GGA-PBEsol predicts that HgSn4SeTe4 (I4mm) (remark: doubtful: the cells may differ in a second way, such as a distortion that only some of them made, so their differences needn't come from the stated change) has a lowest optical-branch frequency at the BZ center (negative for an imaginary mode) of -32.34 cm^-1. GGA-PBEsol gives HfRhNiCu (Pmmm) (biaxial ε_∥ = -1.6%, (001) plane) a lowest optical-branch frequency at the BZ center (negative for an imaginary mode) of 131.0 cm^-1. HSE predicts that LaAg₂GeSi (I4mm) has a lowest optical-branch frequency at the BZ center (negative for an imaginary mode) of 87.59 cm^-1. PET-OMAD-S (machine-learned potential) predicts that TiMoGe (Pmmn) has a lowest optical-branch frequency at the BZ center (negative for an imaginary mode) of 108.7 cm^-1. PET-OMAD-S (machine-learned potential) gives RhGe₂ (Fm3̄m) a lowest optical-branch frequency at the BZ center (negative for an imaginary mode) of 170.7 cm^-1. PET-MAD-S 1.6 (machine-learned potential) gives BaMg₂Bi₂ (I4/mmm) a lowest optical-branch frequency at the BZ center (negative for an imaginary mode) of 51.64 cm^-1, a directionally averaged lattice thermal conductivity κ_L at 300 K of 1.687 W m-1 K-1, a κ_ph(300 K) perpendicular to the c axis of 2.007 W m-1 K-1, a c-axis κ_lat at 300 K of 1.047 W m-1 K-1 and a κ_l,avg (300 K, no isotope scattering) of 1.774 W m-1 K-1. r²SCAN gives Sn₇C (P4̄3m) (+3% shear deformation between [001] and [110]) a lowest optical-branch frequency at the BZ center (negative for an imaginary mode) of 43.66 cm^-1. HSE12 predicts that TiNiRu₅ (P4/mmm) has a lowest optical-branch frequency at the BZ center (negative for an imaginary mode) of 61.26 cm^-1. GGA-PBEsol gives Zn₅S₂Te₃ (I4̄m2) a lowest optical-branch frequency at the BZ center (negative for an imaginary mode) of 43.61 cm^-1. GGA-PBEsol predicts that ZnScAlSSe₃ (P1) has a lowest optical-branch frequency at the BZ center (negative for an imaginary mode) of 62.99 cm^-1, a direction-averaged optical dielectric constant of 6.348 and a directionally averaged long-wavelength refractive index of 2.519. GGA-PBEsol predicts that NbRuZn₂ (P4/mmm) has a lowest optical-branch frequency at the BZ center (negative for an imaginary mode) of 112.7 cm^-1. r²SCAN gives Na3In3SeS5 (P31m) (at 0.5 GPa) a lowest optical-branch frequency at the BZ center (negative for an imaginary mode) of 84.02 cm^-1. r²SCAN gives Cd₅S₃Se₂ (I4̄m2) a lowest optical-branch frequency at the BZ center (negative for an imaginary mode) of 36.15 cm^-1. GGA-PBEsol predicts that KMgBi (P4/nmm) has a lowest optical-branch frequency at the BZ center (negative for an imaginary mode) of 54.26 cm^-1, a directionally averaged lattice thermal conductivity κ_L at 300 K of 2.446 W m-1 K-1, a κ_ph(300 K) perpendicular to the c axis of 3.221 W m-1 K-1, a c-axis κ_lat at 300 K of 0.896 W m-1 K-1 and a κ_l,avg (300 K, no isotope scattering) of 2.481 W m-1 K-1. Experimentally, it has a thermal conductivity of 0.929 W/(m K) (single crystal, along c, 300 K, steady-state heater and sink) and a thermal conductivity of 3.4 W/(m K) (single crystal, in the basal plane, 300 K, steady-state heater and sink). GGA-PBEsol predicts that InGaAl₂Sb₄ (I4̄) has a lowest optical-branch frequency at the BZ center (negative for an imaginary mode) of 49.36 cm^-1. MACE-MPA-0 (machine-learned potential) gives Ag₂ZnGa₂ (P3̄m1) a lowest optical-branch frequency at the BZ center (negative for an imaginary mode) of 47.32 cm^-1. r²SCAN predicts that hexagonal La₂O₃ (P3̄m1) (+2.4% shear deformation between [0001] and [112̄0]) has a lowest optical-branch frequency at the BZ center (negative for an imaginary mode) of 101.1 cm^-1, a directionally averaged lattice thermal conductivity κ_L at 300 K of 3.818 W m-1 K-1, a κ_ph(300 K) perpendicular to the c axis of 3.929 W m-1 K-1, a c-axis κ_lat at 300 K of 3.595 W m-1 K-1 and a κ_l,avg (300 K, no isotope scattering) of 3.819 W m-1 K-1. r²SCAN gives InGa₃As₄ (Pmm2) a lowest optical-branch frequency at the BZ center (negative for an imaginary mode) of 58.45 cm^-1, a directionally averaged lattice thermal conductivity κ_L at 300 K of 21.87 W m-1 K-1 and a κ_l,avg (300 K, no isotope scattering) of 22.08 W m-1 K-1. GGA-PBEsol predicts that LuWN3 (R3c) has a lowest optical-branch frequency at the BZ center (negative for an imaginary mode) of 107.8 cm^-1, a direction-averaged optical dielectric constant of 13.02 and a directionally averaged long-wavelength refractive index of 3.608. PBE0-1/3+SOC gives CsNaGe₂F₆ (Pm) a lowest optical-branch frequency at the BZ center (negative for an imaginary mode) of 37.52 cm^-1. GGA-PBEsol predicts that CuBi₂VO₆ (C2/m) (same cell size and shape as CuBi₂MnO₆) (remark: doubtful) has a lowest optical-branch frequency at the BZ center (negative for an imaginary mode) of -99.10 cm^-1. GGA-PBEsol predicts that monoclinic Cu₂GeS₃ ((010) plane strained biaxially by +1.5%, remaining dimensions unchanged) has a lowest optical-branch frequency at the BZ center (negative for an imaginary mode) of 68.30 cm^-1. HSE06+D3(BJ) gives SnSTe (P6₃mc) (uniaxial ε_[11̄00] = +2%, ε_⊥ = 0) a lowest optical-branch frequency at the BZ center (negative for an imaginary mode) of 30.00 cm^-1. r²SCAN predicts that Sr2AuO2Cl (R-3m) has a lowest optical-branch frequency at the BZ center (negative for an imaginary mode) of 54.37 cm^-1, a direction-averaged optical dielectric constant of 3.535, a directionally averaged long-wavelength refractive index of 1.880 and an optical birefringence (extraordinary minus ordinary) of -0.028.